Computed values

With r²SCAN+U, we obtain for Rb2Mn2O11Se2 in R3 a maximum local moment m_max of 2.56 μ_B, a magnetisation μ0M of 0.00 T and an energy by which FM order is favored over the best competing order of -109 meV per magnetic atom.

With PBEsol+DMFT at 600 K, we obtain for BiCoAsO6 in P312 (double counting: following, kelvin: 600) a share of the density of states projected onto magnetic ions at the poorer edge of that gap of 0.0 %.

Calculations on perovskite manganese metatitanate with r²SCAN+U yield a maximum local moment m_max of 4.19 μ_B, a magnetisation μ0M of 0.00 T and an energy by which FM order is favored over the best competing order of -18 meV per magnetic atom. Experiment gives MnTiO3 (R-3) an ordered moment of 4.55 μB (for Mn, at 4.2 K, by neutron diffraction).

Calculations on InLuRb2Br6 in P1 with r²SCAN+rVV10 yield a density of 4.38 g/cc, a signed distance to the hull of all other phases (positive above) of 23 meV/atom and a cohesive energy per atom of 3.56 eV/atom.